Computed values

ordered W1.5Mo1.5Al (R32, No. 155); PET-OMAD-S (machine-learned potential); lowest q = 0 optical phonon frequency ν_opt (minus sign if imaginary): 127.0 1/cm
Ni2Si2Ta (I4/mmm, No. 139); PET-OMat-S (machine-learned potential); elastic constant C44: 87.71 GPa; Poisson's ratio νH in the Hill approximation: 0.345; polycrystalline longitudinal elastic wave velocity vl: 5.628 km s⁻¹; aggregate shear-wave velocity VS: 2.735 km s⁻¹; Debye temperature derived from elastic moduli: 390.2 K
Ge6PdPtSr2 (Amm2, No. 38); SevenNet-l3i5 (machine-learned potential); average volume per atom: 21.3 Å³/atom
CGe3HfPbSi2 (Cm, No. 8); MACE-MPA-0 (machine-learned potential); lowest q = 0 optical phonon frequency ν_opt (minus sign if imaginary): 31.87 1/cm
Si6VWZr (Fmm2, No. 42); DFT (LDA); average DOS within approximately ±0.2 eV of the Fermi level: 0.259 states/eV per atom
AtLa3O4 (P4/mmm, No. 123); DFT-PBEsol; E_form: -3.22 eV/atom
wurtzite boron arsenide (P6_3mc, No. 186); LMBJ; calculated energy gap: 1.70 eV; vs measured: BAs (cubic (zinc blende), F-43m): band gap 1.82 eV (single crystal, 300 K, UV-visible absorption)
AlAsIn2P2 (Cm, No. 8); AK13; orientationally averaged effective hole mass (harmonic average): 0.322 m0
Br5Fr2NbSe (I4mm, No. 107); DFT-PBEsol; polycrystalline shear modulus in the Voigt-Reuss-Hill approximation: 5.65 GPa; aggregate Young's modulus Y (VRH): 14.52 GPa; elastic constant C11: 21.45 GPa; elastic constant C12: 5.18 GPa; elastic constant C13: 8.07 GPa
CdZn4S2Te3 (R3m); DFT-PBEsol (remark: without LO-TO splitting); highest optical phonon frequency at Γ: 319 1/cm
Cd4SSe4Zn (Imm2, No. 44), applied [100]–[010] shear of +3%; Stillinger-Weber (force field); elastic strain energy: 1.984 meV/atom; shear stress: 0.813 GPa
Br2Cl4PbRbSb (C2, No. 5); vdW-DF3-opt1; formation energy referenced to the P312 phases of RbPbSbCl6 and RbPbSbBr6: -1.714 meV/atom